Computed values

Formula & Space group & System & Method & Remark & Result & measured \\
\hline
Pt4SiGe3 & I4mm & on the lattice of Ni4SiGe3 & r2SCAN meta-GGA & - & near-Fermi-level density of states (DOS, window half-width ≈ 0.2 eV) 0.111 states/eV per atom & - \\
trigonal Ni$_5$Pt$_3$Si$_4$ & P3m1, trigonal & - & r2SCAN meta-GGA & doubtful: it includes the strain energy of another functional's geometry & ΔH$_f$ -0.5 eV atom⁻¹ & - \\
rhombohedral scandium oxide (Sc$_2$O$_3$) & R$\bar{3}$, rhombohedral & - & MACE-MPA-0 (machine-learned potential) & - & volume per atom 13 A^3/atom & Sc2O3 (Ia-3): volume 11.92 Å³/atom (diffraction) \\
alpha-HGaO2 & Pnma & +0.75% uniaxial strain along [010] & DFT (PBEsol) & - & first-shell H bond distance (max.) 1.042 Å; average strain perpendicular to the loading direction -0.189 % & - \\
TaHf$_3$S$_6$Se$_2$ & - & two-dimensional crystal, under an in-plane biaxial strain of +3% & PBE+rVV10L & - & theoretical E$_g$ 0.0 eV & - \\
trigonal ZnHgSeTe & P3m1, trigonal & - & mBJ & - & theoretical min. direct gap 0.525 eV & - \\
tetragonal Ru$_8$Nb$_4$TaTi$_3$ & P4mm, tetragonal & under biaxial strain of -0.5% in the (100) plane & DFT (PBE) & - & theoretical E$_g$ 0.0 eV & - \\
orthorhombic iron ditelluride & - & - & PET-OMat-S (machine-learned potential) & without LO-TO splitting & highest-frequency Γ mode without LO–TO splitting 257 1/cm & - \\